First-principles data

NdAlO₃ perovskite (R3̄c, rhombohedral)
functional: DFT-PBEsol
remark: of the electrons alone, at long wavelengths
refractive index: 2.15
birefringence: 0.0313

Mg₇Si₄O₁₄(OH)₂ (C2, monoclinic)
functional: DFT-PBEsol
volume: 9.3 Å³ per atom
experiment: Mg7Si4O14(OH)2 (Pmma): volume 9.28 Å³/atom (diffraction)

tetragonal BaMoO₄
functional: vdW-DF3-opt2
theoretical band gap: 3.98 eV
experiment: optical gap 4.3 eV (scheelite, powder, solid-state synthesis at 900 C, crystallite size 154 nm, UV-Vis absorption)

post-perovskite CaPtO₃
functional: vdW-DF3-opt2
volume: 11.4 Å³ per atom
experiment: volume 11.40 Å³/atom (diffraction)

Tl₄PbTe₃ (I4/mcm, tetragonal)
functional: optB88-vdW
energy of formation: -0.34 eV per atom

orthorhombic perovskite AgNbO₃ (Pbcm, orthorhombic), based on the r2SCAN crystal structure
functional: evGW0
theoretical band gap: 3.66 eV
experiment: optical gap 2.8 eV (roughly, at an unstated temperature, by optical absorption, on a polycrystal)

CoCr₂O₄ spinel
functional: BLYP
spin moment of Co: 2.25 μB
spin moment of Cr: 2.37 μB

211 MAX phase Ta₂AlC
functional: rev-vdW-DF2
energy of formation: -0.56 eV per atom